DFT results

Pt3Zn8 (C2/m) / r²SCAN / volume 14 Å³/atom
FeNiGe (P63/mmc) / r²SCAN / volume 12 Å³/atom
MgB2H6 (P1) / r²SCAN / volume 14 Å³/atom
MgSb2Te4 (C2/m) / r2SCAN+rVV10 / volume 32 Å³/atom
La2InAl (Imm2) / r²SCAN / volume 29 Å³/atom
Eu2(CN2)F2 (P-3m1) / r²SCAN / volume 17 Å³/atom
ZnCm2(SO4)2(TeO3)2 (P-1) / r²SCAN / volume 14 Å³/atom
KAc2CuO5 (P4/mbm) / r²SCAN / volume 16 Å³/atom
MgTe6O13 (R-3) / r²SCAN / volume 14 Å³/atom [experiment: volume = 14.15 Å³/atom (295 K, diffraction)]
BaAg2AlSe4 (I222) / r2SCAN+rVV10 / volume 25 Å³/atom
Rb2OsBr6 (I4/mmm) / r2SCAN+rVV10 / volume 31 Å³/atom
YScSn (I4/mmm) / r²SCAN / volume 27 Å³/atom
LiSn3I8 (R-3m) / r2SCAN+rVV10 / volume 38 Å³/atom
Ti5B2As (I4/mcm) / r²SCAN / volume 13 Å³/atom
Hf3ZrN3 (I-43m) / r²SCAN / volume 13 Å³/atom
ThCr2B6 (Immm) / r²SCAN / volume 9 Å³/atom [experiment: volume = 9.67 Å³/atom (diffraction)]
Ca2CdTeO6 (P21/c) / r²SCAN / volume 13 Å³/atom
EuTmCuS3 (Cmcm) / r²SCAN / volume 21 Å³/atom
SrCaAg2 (P4/mmm) / r²SCAN / volume 27 Å³/atom
Cr2Pd4Pt3 (C2/m) / r²SCAN / volume 15 Å³/atom
RbLiWO4 (Cc) / r²SCAN / volume 19 Å³/atom
Sc2FeCo3 (R-3m) / r²SCAN / volume 14 Å³/atom
NdYbSe3 (Cmcm) / r2SCAN+rVV10 / volume 26 Å³/atom [experiment: volume = 25.74 Å³/atom (diffraction)]
RbCeMgTe3 (Cmcm) / r2SCAN+rVV10 / volume 37 Å³/atom